tetragonal Hf₂ZrTiN₄ in I4̄m2, #119 was studied in RPBE, where its cell volume per atom equals 11.6 Å3/atom.
Within PET-MAD-S 1.6 (machine-learned potential), VNbCN in P3m1 is found to have a cell volume per atom of 9.9 Å3/atom.
Within GGA-PBEsol, orthorhombic Cd₂ZnS₃ in Imm2, #44 is found to have a cell volume per atom of 22.8 Å3/atom.
hexagonal RuNbN₂ in P6̄m2, #187 was studied in GGA-PBEsol, where its cell volume per atom equals 10.3 Å3/atom.
SrCaTe2 in P4/mmm was studied in GGA-PBEsol, where its cell volume per atom equals 33.7 Å3/atom.
CsCl-type CuPd was studied in GGA-PBEsol, where its cell volume per atom equals 13.0 Å3/atom. In the lab, it shows a volume of 13.34 Å³/atom (diffraction).
Within MACE-MPA-0 (machine-learned potential), face-centered cubic aluminum (P = 5 GPa) is found to have a cell volume per atom of 15.6 Å3/atom. When Al (Fm-3m) at ambient pressure is measured, the volume is 16.41 Å³/atom (diffraction).
hexagonal MoP (molybdenum phosphide) in P6̄m2, #187 was studied in GGA-PBEsol, where its cell volume per atom equals 14.1 Å3/atom. In experiments on it, the volume is 14.35 Å³/atom (diffraction).
trigonal IrCuAl in P3m1, #156 was studied in AM05, where its cell volume per atom equals 13.4 Å3/atom.
Within GGA-PBE, face-centered cubic palladium (-1% (001) biaxial strain) is found to have a cell volume per atom of 15.2 Å3/atom. In the lab, unstrained Pd (Fm-3m) shows a volume of 14.75 Å³/atom (diffraction).
Within PBEsol+D3, tetragonal Al₃SbAs₂ in I4̄m2, #119 is found to have a cell volume per atom of 24.9 Å3/atom.
Within MACE-MPA-0 (machine-learned potential), zinc-blende CdS in F-43m (+2% biaxial strain in the (111) plane) is found to have a cell volume per atom of 26.9 Å3/atom. In experiments on unstrained CdS (F-43m), the volume is 24.81 Å³/atom (diffraction).
AlB2-type niobium diboride in P6/mmm, #191 was studied in PET-OMAD-S (machine-learned potential), where its cell volume per atom equals 9.1 Å3/atom.
TaVN2 in Imm2 was studied in GGA-PBEsol, where its cell volume per atom equals 9.6 Å3/atom.
tetragonal InGa₂As₃ in I4̄m2, #119 was studied in PBE+D3(BJ), where its cell volume per atom equals 24.9 Å3/atom.
Within GGA-PBEsol, cubic LiF (lithium fluoride) in Fm3̄m, #225 (P = 20 GPa) is found to have a cell volume per atom of 6.7 Å3/atom. In the lab, LiF (Fm-3m) at ambient pressure shows a volume of 8.17 Å³/atom (diffraction).
hexagonal LaAuGe in P6₃mc, #186 (+1.5% (0001) biaxial strain) was studied in PET-MAD-S 1.6 (machine-learned potential), where its cell volume per atom equals 24.2 Å3/atom. As measured, unstrained LaAuGe (P63mc) has a volume of 23.45 Å³/atom (diffraction).
Within GGA-PBEsol, cubic Rb₂PdF₆ in Fm3̄m, #225 is found to have a cell volume per atom of 17.4 Å3/atom. Experiment gives Rb2PdF6 (Fm-3m) a volume of 17.48 Å³/atom (diffraction).
Within GGA-PBEsol, β-tin (P = 4.5 GPa) is found to have a cell volume per atom of 25.1 Å3/atom. When Sn (I41/amd) at ambient pressure is measured, the volume is 27.05 Å³/atom (diffraction).
HfZr2NbN4 in P-6m2 was studied in PET-OMAD-S (machine-learned potential), where its cell volume per atom equals 11.3 Å3/atom.
hcp magnesium in P6₃/mmc, #194 (-3% (0001) biaxial strain) was studied in MEAM (force field), where its cell volume per atom equals 22.2 Å3/atom. In experiments on unstrained Mg (P63/mmc), the volume is 23.79 Å³/atom (diffraction).
Within LDA, trigonal MgHgZnTe₃ in P3m1, #156 is found to have a cell volume per atom of 30.9 Å3/atom.
Within GGA-PBEsol, tetragonal PbTiS₃ in P4mm, #99 is found to have a cell volume per atom of 22.9 Å3/atom.
trigonal PdTe₂ (palladium ditelluride) in P3̄m1, #164 (+1.2% (0001) biaxial strain) was studied in PET-MAD-S 1.6 (machine-learned potential), where its cell volume per atom equals 25.5 Å3/atom. Measurements on unstrained PdTe2 (P-3m1) find a volume of 23.90 Å³/atom (113 K, diffraction).
Within r²SCAN, cubic Ga₄PAs₃ in P4̄3m, #215 is found to have a cell volume per atom of 22.3 Å3/atom.
Nb2AlC MAX phase in P63/mmc was studied in GGA-PBE, where its cell volume per atom equals 14.6 Å3/atom.
Within GGA-PBE, cubic Cd₃HgSe₄ in P4̄3m, #215 is found to have a cell volume per atom of 30.4 Å3/atom.
TiPt2Al in P4mm was studied in WC, where its cell volume per atom equals 15.6 Å3/atom.
fcc lanthanum in Fm3̄m, #225 was studied in GGA-PBE, where its cell volume per atom equals 37.7 Å3/atom. When it is measured, the volume is 37.30 Å³/atom (diffraction).
Within r²SCAN, antifluorite rubidium selenide (-0.75% (001) biaxial strain) is found to have a cell volume per atom of 43.1 Å3/atom. Measurements on unstrained Rb2Se (Fm-3m) find a volume of 42.97 Å³/atom (diffraction).
Within LDA, cubic K₄Br₃F in Pm3̄m, #221 is found to have a cell volume per atom of 29.7 Å3/atom.
trigonal GaAlP₂ in P3m1, #156 was studied in PET-OMAD-S+D3(BJ) (machine-learned potential), where its cell volume per atom equals 19.8 Å3/atom.